Simulation summary

Compound & Symmetry & Theory & Atomic volume [A^3/atom] & measured \\
\hline
Sc6Ru5Ge & Immm & SevenNet-0 (machine-learned potential) & 16.8 & - \\
Na3LiN12 & C2/m & r2SCAN & 12.9 & - \\
ordered PbSe0.4Te0.6 & No. 166 & r2SCAN & 32.6 & - \\
Y2CS & No. 194 & SevenNet-0 (machine-learned potential) & 19.2 & - \\
CsNaHgTe2 & I-4m2 & SevenNet-l3i5 (machine-learned potential) & 37.8 & - \\
ordered Sn0.5Ge0.5SSe & No. 16 & rVV10 & 29.3 & - \\
Mg2GeO4 & Fddd & HSE06 & 11.1 & Mg2GeO4 (Fd-3m): volume 10.01 Å³/atom (diffraction) \\
ordered MgHfSb0.25As0.75 & No. 38 & r2SCAN & 20.8 & - \\
chalcopyrite CdSnP2 & - & LAK & 26.7 & - \\
Mg3CuO4 & No. 221 & MACE-MPA-0 (machine-learned potential) & 9.6 & - \\
ordered Cd0.8Hg0.2S0.6Se0.4 & No. 160 & r2SCAN & 26.9 & - \\
Nb3Cu2 & No. 139 & PBEsol & 15.3 & - \\